Computed values

CsCl-type AlRu was studied in DFT (PBE) (remark: without LO-TO splitting), where its highest-frequency Γ mode without LO–TO splitting equals 308 cm^-1. Mn6OsPtN2 [P4/mmm, no. 123] was studied in DFT (PBE) (remark: doubtful), where its mass density equals 10.61 g/cm3, its average nearest-neighbor distance ⟨dNN⟩ equals 2.090 Å, its a-axis lattice constant equals 3.869 Å, its length of lattice vector c equals 7.768 Å and its mean distance between the osmium site and the 12 closest atoms equals 2.663 Å. SrPd2PAs [P4mm, no. 99] was studied in DFT (PBEsol), where its average volume per atom equals 18.6 A^3/atom. Within DFT (PBEsol), MgPb2S2Se [Imm2, no. 44] (-1.5% (001) biaxial strain) is found to have an average volume per atom of 23.6 A^3/atom. ε-TiH2 (-1% (110) biaxial strain) was studied in PET-OMat-S (machine-learned potential), where its average volume per atom equals 7.2 A^3/atom. In experiments on unstrained TiH2 (I4/mmm), the volume is 7.25 Å³/atom (diffraction). Sr2MgReSe6 [Fm-3m, no. 225] was studied in MACE-MPA-0 (machine-learned potential) (remark: without LO-TO splitting), where its highest-frequency Γ mode without LO–TO splitting equals 255 cm^-1. In3Ga2Sb5 [R3m] (+1.5% biaxial strain in the (0001) plane, other dimensions held) was studied in DFT (LDA), where its E_strained − E_unstrained equals 5.113 meV atom⁻¹ and its average in-plane stress (tensile positive) equals 1.650 GPa. SrZn2Ge2 [I4/mmm, no. 139] (pressure: 1 GPa) was studied in DFT (r2SCAN), where its volume strain εV equals -1.475 %. Cu2O [Pn-3m] (-1.2% biaxial strain in the (001) plane) was studied in rigid-ion Morse (force field) (remark: without LO-TO splitting), where its highest-frequency Γ mode without LO–TO splitting equals 716 cm^-1. Experiment gives unstrained Cu2O (cuprite, Pn-3m) a highest zone-centre phonon of 605 cm⁻¹ (single crystal, infrared reflectance with Kramers-Kronig transformation). cubic perovskite YAlO3 [Pm-3m, no. 221] was studied in DFT (PBEsol), where its ΔHf equals -3.34 eV/atom. Experimentally, YAlO3 (perovskite, Pnma) has a formation enthalpy of -1813.4 kJ/mol (298 K). Within SevenNet-0 (machine-learned potential), tetragonal BaTiO3 [P4mm, no. 99] (-1.5% (100) biaxial strain) is found to have an average volume per atom of 13.3 A^3/atom. In experiments on unstrained BaTiO3 (P4mm), the volume is 12.86 Å³/atom (diffraction). Li2VSe2 [P-4m2, no. 115] (P-4m2 atomic arrangement with 33% mixed pairs) was studied in DFT (PBE) (remark: doubtful: it includes the strain energy of another functional's geometry), where its E_rel (reference: P-4m2 ordering, 67% unlike pairs) equals 47.09 meV atom⁻¹. Within RPBE, LiLaIn6 [P4/mmm, no. 123] (+3% axial strain in the [110] direction) is found to have a calculated VBM–CBM gap of 0.00 eV. Within DFT (LDA), ZnSnPAs [P3m1, no. 156] is found to have a min. optical phonon freq. at Γ (imag. as negative) of 50.80 cm^-1. Within DFT (PBEsol), BaCaHf2O6 [P4/mmm, no. 123] is found to have a GH of 90.34 GPa, a Young's modulus E in the Hill approximation of 230.3 GPa, an elastic modulus C11 of 353.7 GPa, an elastic modulus C12 of 82.66 GPa and an elastic modulus C13 of 75.41 GPa. Within PBEsol+D3(BJ), Zn2Al2O5 [P6_3/mmc, no. 194] (pressure: 12 GPa) is found to have an average volume per atom of 9.6 A^3/atom. Within CHGNet 0.3.0+D3(BJ) (machine-learned potential), Sc3In2AlN6 [P3m1, no. 156] (+0.75% (0001) biaxial strain) is found to have an E_strained − E_unstrained of 1.184 meV atom⁻¹ and an average in-plane stress (tensile positive) of 2.234 GPa. SnSiGe8C2 [Cm, no. 8] (+1.6% (010) biaxial strain) was studied in DFT (PBEsol), where its a-axis lattice constant equals 20.20 Å, its unit cell dimension b equals 3.762 Å, its length of lattice vector c equals 6.685 Å, its mass density equals 5.206 g/cm3, its average nearest-neighbor distance ⟨dNN⟩ equals 2.223 Å and its shortest Si nearest-neighbour distance equals 1.902 Å. Within rigid-ion Morse (force field), TiZrO4 [I4_1/a, no. 88] is found to have an average volume per atom of 11.0 A^3/atom. Within DFT (r2SCAN), HfSiTe [P4/nmm] (remark: doubtful) is found to have an electronic density of states at the Fermi level N(EF) of 0.086 states/eV per atom. Within GFN1-xTB (tight binding), Ga4Al2P5Sb [Pm, no. 6] is found to have a K0 of 69 GPa. BaPbZr2O6 [Pmm2] (-3.6% uniaxial strain along [100]) was studied in DFT (PBE), where its distance from O to its farthest first-shell neighbor equals 2.354 Å and its avg. transverse strain εT equals 1.325 %. Within DFT (LDA), MnTe [P6_3/mmc, no. 194] (+1.5% (11-20) biaxial strain) is found to have a mean magnitude of the group velocity on the Fermi surface of 3.165 10⁵ m/s, a highest spin moment of any atom of 4.232 μB, an E_strained − E_unstrained of 2.514 meV atom⁻¹ and an average in-plane stress (tensile positive) of 1.397 GPa. In the lab, MnTe (P63/mmc) shows an ordered moment of 4.62 μB (for Mn, at 2 K, by neutron diffraction, on a single crystal). ZnGeSi2N4 [I-4, no. 82] (-1% axial strain in the [001] direction) was studied in MACE-MPA-0 (machine-learned potential), where its E_strained − E_unstrained equals 0.319 meV atom⁻¹ and its σ_uniaxial (tensile > 0) equals -0.876 GPa. NiO [R-3m, no. 166] (+3% axial strain along [11-20] at fixed cross-section) was studied in DFT (PBEsol), where its average nearest-neighbor distance ⟨dNN⟩ equals 2.060 Å, its shortest Ni nearest-neighbour distance equals 2.060 Å and its distance from Ni to its farthest first-shell neighbor equals 2.091 Å. Within EAM (force field), CoCu2Al [Immm] (remark: without LO-TO splitting) is found to have a highest-frequency Γ mode without LO–TO splitting of 325 cm^-1. Within DFT (PBE), rock-salt YTe [Fm-3m] is found to have a K0 of 62 GPa. Measurements on YTe (Fm-3m) find a bulk modulus of 67 GPa (powder, high-pressure energy-dispersive XRD). A freestanding sheet of TiS2 was studied in DFT (PBE), where its ΔHf equals -1.29 eV/atom. L10 FeNi [P4/mmm, no. 123] was studied in DFT (r2SCAN), where its density of states N(E) averaged over approximately EF ± 0.2 eV equals 0.549 states/eV per atom, its mean magnitude of the group velocity on the Fermi surface equals 5.655 10⁵ m/s, its spin polarization near the Fermi level equals -52.55 % and its highest spin moment of any atom equals 2.872 μB. Experimentally, Fe0.5Ni0.5 (alloy, Fm-3m) has an ordered moment of 2.6 μB (for Fe, neutron diffraction and magnetometry). Al4PAs3 [Pmm2] was studied in DFT (PBE) (remark: doubtful: it includes the strain energy of another functional's geometry), where its ΔHf equals -0.53 eV/atom. Within DFT (PBE), TaNbO4 [Cmmm, no. 65] (pressure: 4 GPa) is found to have an average volume per atom of 11.8 A^3/atom. ZrVCSn [P3m1, no. 156] was studied in DFT (PBEsol), where its average volume per atom equals 18.7 A^3/atom.